DFT results

At the PW91 level, Zr4CoAu (I422) (+2.4% shear strain between [100] and [001]) shows a density of states within about 0.2 eV of the Fermi level of 1.296 states/eV per atom.
At the PBE level, ordered ZnS0.8Se0.2 (No. 160) shows a calculated band gap of 1.48 eV.
At the MS2 level, MnGa2O4 (Fd-3m) shows a magnetic moment of 0.00 μB per atom.
At the PET-OMat-S (machine-learned potential) level, Ga3PAs2 (No. 156) (under +3.38% shear between [1-100] and [0001]) shows an energy relative to the unstrained cell of 2.962 meV/atom and a shear stress of 1.256 GPa.
According to PBEsol, intermetallic NiV2 (No. 225) has a formation energy of 0.49 eV per atom.
According to PBE, h-scandium mononitride (No. 194) (from an initial WZ structure) has a lowest optical phonon at the zone centre (negative if imaginary) of 226.7 cm⁻¹.
At the PBE level, intermetallic ErCoAl (No. 38) (remark: 4f levels left out) shows a calculated gap between filled and empty bands at the mesh's k-points, which can be wider than the band gap (0 if under 0.1 eV) of 0.00 eV.
At the LDA level, Sr2PbSnF8 (strontium lead tin fluoride) (No. 99) (in the Ba2PbSnF8 lattice) shows a calculated smallest direct gap of 3.471 eV.
At the GW (G0W0 from PBE) level, Cu2GaAlO4 (copper gallium aluminum oxide) (No. 164) (in the Cu2InAlO4 lattice) shows a calculated smallest direct gap of 2.576 eV.
According to GFN1-xTB (tight binding), AlGa2P3 (aluminum gallium phosphide) (No. 119) has a shear modulus (Hill average) of 38.76 GPa, a Young's modulus (Hill average) of 97.96 GPa, an elastic constant C11 of 127.5 GPa, an elastic constant C12 of 28.42 GPa, an elastic constant C13 of 51.40 GPa and an elastic constant C33 of 103.8 GPa.
According to PBEsol, Pr3InN (Pm-3m) has a density of states within about 0.2 eV of the Fermi level of 4.907 states/eV per atom, a spin polarisation near the Fermi level of 87.82 % and a largest spin moment on one atom of 1.982 μB.
According to r2SCAN, In3GaP4 (P3m1) (-1% uniaxial strain along [1-100]) has a volume of 24.2 Å³ per atom.
According to GFN1-xTB (tight binding), alpha-germanium has a shear modulus (Hill average) of 34.11 GPa, a Young's modulus (Hill average) of 88.00 GPa, an energy relative to the P63/mmc structure of -1.94 meV/atom, a Poisson's ratio (Hill average) of 0.290, a Vickers hardness (empirical estimate) of 5.151 GPa and a longitudinal speed of sound in a polycrystal of 4.831 km/s. In the lab, Ge (Fd-3m) shows a shear modulus of 55.7 GPa (isotropic average), a Young's modulus of 128 GPa, a Poisson's ratio of 0.28, a Knoop hardness of 7.65 GPa and a longitudinal speed of sound of 5.295 km/s (cubic, 0 K).
At the PBEsol level, BaFe2PbO6 (P4/mmm) (-0.8% biaxial strain in the (001) plane) shows a strain normal to the (001) plane of 0.740 %.
At the HSE06 level, barium hexafluorogermanate (No. 166) (ε_biax = +2.4% in the (0001) plane) shows a calculated band gap of 7.88 eV.
According to PBE+D3(BJ), zirconium ditelluride (No. 164) has a density of states within about 0.2 eV of the Fermi level of 0.336 states/eV per atom, a mean Fermi velocity of 5.309 10⁵ m/s, a shear modulus (Hill average) of 25.68 GPa, a Young's modulus (Hill average) of 61.50 GPa, an elastic constant C11 of 74.86 GPa and an elastic constant C12 of 14.54 GPa.